First-principles data

compound, symmetry, system, observed, method, remark, calculated VBM–CBM gap [eV]
cubic scandium nitride (001), -, film thickness 4.5 Å, bulk ScN (Fm-3m): band gap = 0.9 eV, PBE+D2, -, 0.5
Sr2NF, R-3m, "(11-20) surface, 5.7 Å film", -, PBE, doubtful: the gap is so narrow that the bands may be crossed or inverted, 0.1
mercury telluride (HgTe), -, "film with its surfaces parallel to the (110) planes, ~12 Å thick, outermost Te replaced by S", -, LDA, doubtful: the gap is so narrow that the bands may be crossed or inverted, 0.1
AgPS3, C2/m, -, -, PBE+D3, -, 1.3
FeMoSi2 (100), P21, film thickness 13.9 Å, -, PBE, -, 0.0
bismuth tellurochloride (BiTeCl), P63mc, "isolated sheet, 4-layer", "BiTeCl (P63mc): band gap = 0.77 eV (an absorption edge that doping may raise slightly, at 5 K, by infrared transmission, on thin flakes)", r2SCAN, -, 0.0
Cd2SiGeAs4, I-4, -, -, PBEsol, -, 0.1
NiZnGa4 (100), C2/m, film thickness 13.3 Å, -, LDA, -, 0.0